Within HSE06, Mo2InTlO8 (space group P-3m1) is found to have a theoretical direct band gap of 5.843 eV.

Within PBEsol, LuRh2PtB (space group P4/mmm) is found to have a mean density of states in a window of roughly ±0.2 eV centred on EF of 0.057 states/eV per atom, a modulus of rigidity (Hill average) of 90.98 GPa, a VRH Young's modulus of 238.7 GPa, an elastic tensor component C11 of 364.2 GPa, an elastic tensor component C12 of 139.5 GPa and an elastic tensor component C13 of 121.9 GPa.

Within r2SCAN+rVV10, LaGe5 (space group Immm) is found to have a mean atomic volume of 20.9 A^3/atom.

Within PBEsol, Mg2NF (space group I41/amd) (+2% biaxial strain in the (110) plane) is found to have a (110) out-of-plane strain of -0.709 %.

Ru6Nb4YLa (space group I4/mmm) was studied in PBEsol, where its longitudinal wave velocity of the polycrystalline aggregate equals 5.072 km s⁻¹, its transverse sound velocity vt of the polycrystalline aggregate equals 2.506 km s⁻¹ and its θD from elastic constants equals 324.6 K.

Within HSE06, MnAu3S4 (space group I-42m) is found to have a theoretical band gap Eg of 0.00 eV.

Rb2SBr4I2 (space group C2/m) was studied in DD-r2SCANH, where its theoretical band gap Eg equals 2.06 eV.

TiW2MoS2Se6 (space group Pmm2) was studied in LDA, where its theoretical band gap Eg equals 0.00 eV.

In2Pt (space group Fm-3m) (+2.4% biaxial strain in the (111) plane) was studied in PBEsol (remark: doubtful), where its strain-induced change in total energy equals 10.07 meV/atom.

Within r2SCAN, Ti4ZrN4 (space group I4/m) (-3% biaxial strain in the (001) plane) (remark: without LO-TO splitting) is found to have a highest phonon wavenumber at q = 0 (without LO–TO splitting) of 648 cm-1.

Within HSE06, Ru3Nb2Hf (space group P4/mmm) is found to have a mean density of states in a window of roughly ±0.2 eV centred on EF of 0.697 states/eV per atom.

Within PBEsol, Rh2TaMg (space group P4/mmm) (on the lattice of MgWRh2) is found to have a ⟨dNN⟩ of 2.696 Å and a mean distance d_avg of the 12 nearest atoms from the Ta site of 2.741 Å.

HgLi2GeS2Se2 (space group C2) was studied in MS2 (remark: doubtful: it includes the strain energy of another functional's geometry), where its E_form equals -0.77 eV atom⁻¹.

Within PBEsol, CdZnSnSe4 (space group I-4) (+2% biaxial strain in the (001) plane) is found to have a mean atomic volume of 26.8 A^3/atom.

Cd2Zr3O8 (space group C2/m) (-0.8% uniaxial strain along [001]) was studied in HSE06, where its theoretical band gap Eg equals 4.84 eV.

Within SevenNet-l3i5+D3(BJ) (machine-learned potential), Y2LuAlO6 (space group R-3) is found to have an E_form of -3.45 eV atom⁻¹.

Within r2SCAN, TlRb2CsCl6 (space group R3) is found to have an E_form of -1.73 eV atom⁻¹.

Within r2SCAN+D3(BJ), Hg6SeS5 (space group P1) is found to have an average bond length from S to its 2 closest atoms of 2.384 Å.

ZnCdMg2O4 (space group Pmmm) was studied in r2SCAN, where its theoretical direct band gap equals 1.663 eV.

GaPdTiLi (space group F-43m) was studied in PBEsol, where its B0 equals 130 GPa.

Within PBEsol, Al2PSb (space group R3m) is found to have a theoretical band gap Eg of 0.36 eV.

Within r2SCAN, CdAg2SiTe4 (space group I-42m) is found to have a crystallographic density Dx of 5.703 g/cm^3, a ⟨dNN⟩ of 2.642 Å, a unit-cell parameter a of 6.309 Å, a unit-cell parameter c of 12.68 Å and a mean distance d_avg of the 4 nearest atoms from the Ag site of 2.771 Å.

Ba2N2Br (space group C2/c) was studied in r2SCAN, where its E_form equals -1.37 eV atom⁻¹.

Experiment gives PtV (P4/mmm) a = 2.694, c = 3.88 Å (diffraction). PtV (space group P4/mmm) was studied in PBEsol, where its unit-cell parameter a equals 2.668 Å, its unit-cell parameter c equals 3.861 Å, its crystallographic density Dx equals 14.87 g/cm^3 and its ⟨dNN⟩ equals 2.668 Å.

ZnSc2BaSe5 (space group I4/mcm) was studied in PBEsol, where its E_form equals -1.45 eV atom⁻¹.

Within r2SCAN, AuPdPt10 (space group C2/m) is found to have a mean density of states in a window of roughly ±0.4 eV centred on EF of 1.348 states/eV per atom, a modulus of rigidity (Hill average) of 53.21 GPa, a VRH Young's modulus of 149.2 GPa, a largest normal-mode wavenumber at the simulation cell's Brillouin-zone center of 200.5 cm-1, a mixing energy relative to Pt5Pd and Pt5Au in the Cmmm structure of 3.749 meV/atom and a Poisson's ratio νH in the Hill approximation of 0.402.

Nb3HfC4 (space group Cmmm) was studied in PET-OMat-S (machine-learned potential) (remark: without LO-TO splitting), where its highest phonon wavenumber at q = 0 (without LO–TO splitting) equals 672 cm-1.

InCu2Mg3 (space group P4/mmm) (-0.75% biaxial strain in the (001) plane) was studied in PET-MAD-S 1.6 (machine-learned potential), where its strain-induced change in total energy equals 0.388 meV/atom and its average in-plane stress (tensile positive) equals -0.478 GPa.

Pb2Mg2SSe3 (space group P3m1) was studied in mTASK, where its effective mass of electrons equals 0.80 m_e.

Within r2SCAN, GeSi3C4 (space group P-4m2) (-3% uniaxial strain along [001]) is found to have a static dielectric constant of 10.0.

In4Ga2N3As3 (space group Pmm2) was studied in r2SCAN (remark: without LO-TO splitting), where its highest phonon wavenumber at q = 0 (without LO–TO splitting) equals 484 cm-1.

Within MACE-MPA-0 (machine-learned potential), FeV3 (space group Pm-3n) is found to have a mean atomic volume of 12.1 A^3/atom.